crystal; space group; functional; remark; result; measured
Ho3Ir4Ge13; Pm-3n, no. 223; r²SCAN; -; atomic volume 18.0 A^3/atom; -
MgNbPd2; P4/mmm, no. 123; r²SCAN; metallic, and in good metals electrons carry most of the heat; "B/G 2.11; longitudinal sound velocity 5.22 km/s; sound velocity v_T (shear mode) 2.81 km/s; v_m 3.14 km/s; Debye temperature (Θ_D) 372 K; amorphous limit of the lattice thermal conductivity 0.96 W/(m·K)"; -
Mg2Pd8Sb; C2/m; r²SCAN; -; "Pd 4d partial density of states at the Fermi level per eV per Pd atom 0.28; Sb 5s partial density of states at the Fermi level per eV per Sb atom 0.11; Sb 5p partial density of states at the Fermi level per eV per Sb atom 0.46"; -
Mg2AgAu4Zn; P4/mmm, no. 123; r²SCAN; -; "Ag 4d electron count per atom (filled states) 9.9; barycentre of the filled part of the Ag 4d band referenced to the Fermi energy -4.85 eV; Au 5d electron count per atom (filled states) 9.8; barycentre of the filled part of the Au 5d band referenced to the Fermi energy -4.88 eV; Zn 3d electron count per atom (filled states) 10; barycentre of the filled part of the Zn 3d band referenced to the Fermi energy -7.74 eV"; -
K4CaUSi4O14; P-4n2; r²SCAN; -; "electron DOS effective mass 30 m0; N_c at room temperature 4.2e+21 cm^-3; energy of the next conduction band above the lowest one 0.00 eV; m_h 18 m0; effective hole mass for density of states calculations 18 m0; VB effective density of states at room temperature 1.9e+21 cm^-3"; -
CaRuF6; P312, no. 149; r²SCAN; -; "NN Ru–F separation 1.92 angstrom; NN Ca–F separation 2.27 angstrom"; -
Li6V5O12; P1, no. 1; r²SCAN+U; -; "E_above_hull 48 meV per atom; D_calc 3.94 g/cm^3"; -
RbGaThBr6; P-31c, no. 163; r²SCAN+rVV10 shifted to the HSE06 gap; -; "ordinary-ray index of refraction at a wavelength of 589 nm 1.89; n_c(589 nm) 1.82"; -
Sr6P2NBr3; C2/m, no. 12; r²SCAN+rVV10; -; "electron DOS effective mass 1.3 m0; N_c at room temperature 3.7e+19 cm^-3; energy of the next conduction band above the lowest one 0.40 eV; m_h 4.0 m0; effective hole mass for density of states calculations 6.9 m0; VB effective density of states at room temperature 4.5e+20 cm^-3"; -
InZrTe2; P-3m1, no. 164; r²SCAN+rVV10; -; "barycentre of the filled part of the Te 5s band referenced to the Fermi energy -11.81 eV; Te 5p electron count per atom (filled states) 4.4; barycentre of the filled part of the Te 5p band referenced to the Fermi energy -3.42 eV"; -
Nb2CTeS; P3m1, no. 156; HSE; -; calculated VBM–CBM gap 0.00 eV; -
Hf4SiAs; P4/mcc; r²SCAN; -; "reflectivity (450 nm) 45 %; reflectivity (550 nm) 52 %; reflectivity (633 nm) 52 %; reflectivity (650 nm) 52 %"; -
Mn3B2; P4/mbm, no. 127; r²SCAN; -; "interband contribution to ε_2 at 3 eV 13; interband contribution to ε_2 at 5 eV 9.4"; -
Y2MgSnC; P4/mmm, no. 123; r²SCAN; -; "wavelength of the dip in R(λ) 460 nm; reflectivity at the dip 43 %"; -
Ti4GeC2Se; P-6m2, no. 187; r²SCAN; metallic, and in good metals electrons carry most of the heat; "B/G 1.39; longitudinal sound velocity 7.56 km/s; sound velocity v_T (shear mode) 4.58 km/s; v_m 5.06 km/s; Debye temperature (Θ_D) 635 K; amorphous limit of the lattice thermal conductivity 1.6 W/(m·K)"; -
NaCaTmBr6; P-31c, no. 163; r²SCAN+rVV10; -; energy separation between the two highest valence bands 0.05 eV; -
CoPd2Pt6; P-6m2; r²SCAN; -; "magnitude of e²qQ/h at the Pd site 29.8 MHz; highest nuclear quadrupole resonance frequency of palladium 8.95 MHz"; -
Sr2MgPt; R3m, no. 160; r²SCAN+rVV10; -; "elastic stiffness C11 51.7 GPa; elastic stiffness C12 34.2 GPa; elastic stiffness C13 12.2 GPa; elastic stiffness C33 26.6 GPa; elastic stiffness C44 8.1 GPa; elastic stiffness C14 3.0 GPa"; -
Pt3In7; Im-3m, no. 229; r²SCAN; -; g(E_F) 0.19 per eV per atom; -
Li4CuV5O15Cl; P4, no. 75; r²SCAN+U; -; magnetic moment 0.04 μ_B/atom; -
Zr3Ni2Si3; Cmcm; r²SCAN; -; maximum ρλ over the transport axes 29.2 ×10⁻¹⁶ Ω m²; -
HfTa4Mo5; P4/mmm, no. 123; r²SCAN; -; "L* (CIELAB colour) 76; CIELAB a* 2; CIELAB b* 3; C*_ab 4"; -
Rb2Ce2CdSe6; C2/m, no. 12; r²SCAN+rVV10 shifted to the HSE06 gap; -; "static index of refraction (electronic only) 2.46; electronic contribution to the dielectric constant 6.05; refractive index at a wavelength of 589 nm 3.45; optical anisotropy Δn in the long-wavelength limit 0.336; birefringence at 589 nm 1.288; absorption threshold for vertical transitions at α = 1 μm⁻¹ 2.04 eV"; -
RuCu2Al3; P4/mmm; r²SCAN; -; maximum ρλ over the transport axes 24.1 ×10⁻¹⁶ Ω m²; -
MgZr5Al3; P63/mcm, no. 193; r²SCAN; -; "Zr 4d electron count per atom (filled states) 3.2; barycentre of the filled part of the Zr 4d band referenced to the Fermi energy -1.42 eV; Al 3p electron count per atom (filled states) 2.4; barycentre of the filled part of the Al 3p band referenced to the Fermi energy -2.00 eV"; -
LaYPd2; Amm2, no. 38; r²SCAN; -; "average Bader charge of La 1.37 e; average Bader charge of Y 1.64 e; average Bader charge of Pd -1.51 e"; -
MgPd8Sb2; Immm, no. 71; r²SCAN; -; "ħω_p 4.42 eV; rms electron group velocity at E_F 6.60 ×10⁵ m/s; λ × ρ_0 17.4 ×10⁻¹⁶ Ω m²; minimum unscreened plasma frequency 3.92 eV; maximum plasma energy ħω_p 5.13 eV; resistivity × MFP along the best axis 13.0 ×10⁻¹⁶ Ω m²"; -
CaPtZn; P-62m, no. 189; r²SCAN; -; "ħω_p 4.44 eV; rms electron group velocity at E_F 7.41 ×10⁵ m/s; λ × ρ_0 19.2 ×10⁻¹⁶ Ω m²; minimum unscreened plasma frequency 4.33 eV; maximum plasma energy ħω_p 4.50 eV; resistivity × MFP along the best axis 18.7 ×10⁻¹⁶ Ω m²"; -
Sr2Cr2O7; C2/m, no. 12; r²SCAN+U; -; "elastic stiffness C11 139 GPa; elastic stiffness C12 47.2 GPa; elastic stiffness C13 55.5 GPa; elastic stiffness C22 83.2 GPa; elastic stiffness C23 55.0 GPa; elastic stiffness C33 84.3 GPa"; -
C16H11N4O3Re; P-1, no. 2; r²SCAN+rVV10; -; "m_h* (17° from a) 20 m0; effective mass of holes at an angle of 6° to [1−11] 37 m0"; -
KMnAs; P4/nmm; r²SCAN+rVV10 shifted to the HSE06 gap; -; "static index of refraction (electronic only) 2.70; electronic contribution to the dielectric constant 7.30; refractive index at a wavelength of 589 nm 3.27; optical anisotropy Δn in the long-wavelength limit 0.218; birefringence at 589 nm 0.444; absorption threshold for vertical transitions at α = 1 μm⁻¹ 1.93 eV"; -
Tl4HgBr6; P4/mnc, no. 128; r²SCAN+rVV10; -; atomic volume 31.0 A^3/atom; volume = 32.29 Å³/atom (diffraction)